{"formula": "CoZn₃O₄", "sg": "Pm, monoclinic", "case": "B at the Zn position (site 3 of 3), 1 in 12", "xc": "PBE", "remark": "doubtful", "density of states N(E) averaged over approximately EF ± 0.4 eV [states/eV per atom]": 0.167}
{"formula": "GeBiSbTe4", "sg": "#160", "case": "two-dimensional crystal, 2-layer", "xc": "HSE06", "calculated smallest direct gap [eV]": 0.779, "experiment": "bulk GeBiSbTe4 (trigonal, R-3m): band gap 0.2 eV"}
{"formula": "Li4BrCl3", "sg": "Pm-3m", "xc": "r2SCAN", "effective mass of electrons [m_e]": 0.44}
{"formula": "InTe", "case": "two-dimensional crystal", "xc": "PBEsol", "E_vac − E_VBM [eV]": 5.49}
{"formula": "MgCd2ZnTe2Se2", "sg": "#1", "xc": "PBE", "enthalpy of formation [eV per atom]": -0.67}
{"formula": "1T-VTe2", "sg": "P-3m1", "case": "sheet, 2 layers", "xc": "r2SCAN+rVV10", "magnetic moment [μB/atom]": 0.45}
{"formula": "monoclinic HfO2", "sg": "P21/c", "xc": "HSE06@PBE", "calculated maximum gap around the Fermi energy [eV]": 5.877, "calculated occupied-unoccupied gap [eV]": 5.877, "experiment": "band gap 5.7 eV (monoclinic)"}
{"formula": "Ga2Al3P5", "sg": "Cm", "xc": "r2SCAN", "mean atomic volume [A^3/atom]": 20.4}
{"formula": "WMoO4", "sg": "#187", "case": "Cl incorporated on the O sublattice (Cl(O)) (next to 3 W), x_Cl = 25%", "xc": "PBE+D3(BJ)", "lattice constant a [Å]": 2.863, "unit-cell edge length c [Å]": 10.85, "mean dopant–neighbour distance over the 3 closest atoms [Å]": 2.515, "volume change per atom [%]": 12.14}
{"formula": "SnZnSSe", "sg": "#160", "case": "two-dimensional crystal, 1 ML", "xc": "rev-vdW-DF2", "mean nearest-neighbour (NN) spacing [Å]": 2.500, "z_max − z_min of the atomic positions [Å]": 4.912, "lattice constant a [Å]": 3.889}
{"formula": "In5GaP6", "sg": "P-4m2", "case": "neutral In vacancy (site 3 of 3), 24-atom cell, from the pure elements", "xc": "PBEsol", "energy of formation [eV]": 4.26}
{"formula": "HfVSe4", "sg": "#10", "case": "two-dimensional crystal, 2-layer", "xc": "PBE+D3(BJ)", "density of states N(E) averaged over approximately EF ± 0.2 eV [states/eV per atom]": 0.436, "degree of spin polarisation around EF [%]": 75.63, "highest spin magnetic moment among all atomic sites [μB]": 1.188}
{"formula": "spinel Hf3N4", "xc": "PBEsol", "mean atomic volume [A^3/atom]": 12.9, "experiment": "Hf3N4 (I-43d): volume 10.75 Å³/atom (diffraction)"}
{"formula": "Cs2LiIrC6N6", "sg": "Fm-3m", "case": "neutral N-on-C antisite, 32-atom cell", "xc": "PBEsol", "net magnetic moment of the simulation cell (spin only) [μB]": 1, "highest spin magnetic moment among all atomic sites [μB]": 0.169}
{"formula": "Au2InSn", "sg": "Pmn21", "case": "(100) surface, 8.1 Å film", "xc": "r2SCAN", "remark": "doubtful: it includes the strain energy of another functional's geometry", "surface formation energy [J/m^2]": 0.57}
{"formula": "zinc-blende GaP", "sg": "F-43m", "case": "(110) surface, 15.6 Å film", "xc": "PBE", "conduction band minimum below the vacuum level [eV]": 4.14, "experiment": "electron affinity 3.45 eV (single crystal, (110) face, cleaved surface, approximate preliminary value, photoemission)"}
{"formula": "Si3H", "sg": "#164", "case": "two-dimensional crystal, 2-layer", "xc": "LAK", "calculated bandgap energy [eV]": 1.47}
{"formula": "WMoS2Se2", "sg": "#187", "case": "neutral Se vacancy (V(Se)), supercell size: 24 atoms", "xc": "HSE06@PBE", "calculated maximum gap around the Fermi energy [eV]": 0.873, "calculated occupied-unoccupied gap [eV]": 0.873, "experiment": "WMoS2Se2 (alloy, P63/mmc): optical gap 1.74 eV (nanostructure, UV-Vis absorbance)"}
{"formula": "CrFeTe2", "sg": "#44", "xc": "AM05", "magnetic moment [μB/atom]": 1.57}
{"formula": "Ge2Sb2Se5", "sg": "#164", "xc": "rev-vdW-DF2", "mean atomic volume [A^3/atom]": 25.1}
{"formula": "HfSSe", "sg": "#156", "xc": "PBEsol", "calculated maximum gap around the Fermi energy [eV]": 0.680, "calculated occupied-unoccupied gap [eV]": 0.680}
{"formula": "TaS2", "case": "two-dimensional crystal", "xc": "rev-vdW-DF2", "density of states N(E) averaged over approximately EF ± 0.4 eV [states/eV per atom]": 0.459}
{"formula": "TaV4WC6", "sg": "#174", "xc": "PET-OMat-S (machine-learned potential)", "polycrystalline transverse sound velocity [km s⁻¹]": 4.301, "θD from elastic constants [K]": 665.4}
{"formula": "NbSSe", "case": "neutral Se vacancy (V(Se)) in a sheet, supercell size: 36 atoms", "xc": "PBEsol", "remark": "doubtful", "work function Φ [eV]": 5.68}